Computed values

r2SCAN meta-GGA run on CdSnO₂(1 1 0) surface (P2₁/m, No. 11), t_film = 8.3 Å finished: E_surf = 0.41 J/m2
r2SCAN meta-GGA run on YNb2Pd9 (I4/mmm), Co substituting for Pd (site 1 of 4), 1 in 18 finished: cell parameter a = 3.962 Å, cell parameter along the c axis = 24.27 Å, mean distance between the dopant and its 12 nearest neighbours = 2.887 Å, relative variation of the volume per atom = -0.663 %
HISS run on ordered K₀.₄Li₀.₆Br(0 1 0) surface (C2/m, No. 12), t_film = 8.4 Å finished: calculated lowest direct band-gap energy E_dir = 5.852 eV
vdW-DF-C09 run on WFePt2 (I4/mmm), (100) surface, 7.5 Å film finished: magnetization M = 0.55 μB/atom
DFT-LDA run on Tl₂SeBr₆ (I4/m, No. 87), neutral Se on the Br site (site 1 of 2), supercell of 36 atoms finished: total magnetization of the cell = 1 μ_B, highest spin moment of any atom = 0.698 μ_B
HSE06 hybrid DFT run on PdNi5 (P-3m1) finished: magnetization M = 0.75 μB/atom
MACE-MPA-0 (machine-learned potential) run on VPd2NiGe2 (P-4m2) finished: V/N = 14.5 Å³/atom
rVV10 run on In7GaTe3Se5 (P3m1), neutral In vacancy (site 1 of 7), 48-atom cell, from the pure elements finished: energy of formation = 2.56 eV
r2SCAN meta-GGA run on ordered Cs₀.₅Rb₀.₅SbS₂(1 0 0) surface (C2, No. 5), t_film = 7.9 Å finished: valence band maximum below the vacuum level = 4.13 eV
r2SCAN meta-GGA run on Ba2MgUO6 (Fm-3m), Sr substituting for Ba, 1 in 8 finished: cell parameter a = 8.370 Å, mean distance between the dopant and its 12 nearest neighbours = 2.926 Å, relative variation of the volume per atom = -0.752 %
optB86b-vdW run on IrGa2 (P-62m), In substituting for Ga (12-fold site), 1 in 18 finished: D(E) averaged from about 0.4 eV below to about 0.4 eV above EF = 0.329 states/eV per atom
HSE06 hybrid DFT run on CuC4N2H4Cl2, Zn substituting for Cu in a sheet, 1 in 4 finished: conduction band minimum below the vacuum level = 3.81 eV
DFT (PBEsol) run on Au₃Cu (R3̄m, No. 166) finished: E_form = 0.00 eV per atom; vs measured: Au3Cu (phase not stated): formation enthalpy -16.1 kJ/mol (298 K)
DFT (PBEsol) run on K2NiF4-type strontium orthotitanate finished: V/N = 13.4 Å³/atom; vs measured: volume 13.58 Å³/atom (diffraction)
HSE12s run on Cu₆Zn₅Al(0 1 0) surface (Cmmm, No. 65), t_film = 12.6 Å finished: electron work function = 4.68 eV
r2SCAN+rVV10 run on Fe7Co2 (P-3m1), (0001) surface, 14.6 Å film finished: E_surf = 3.43 J/m2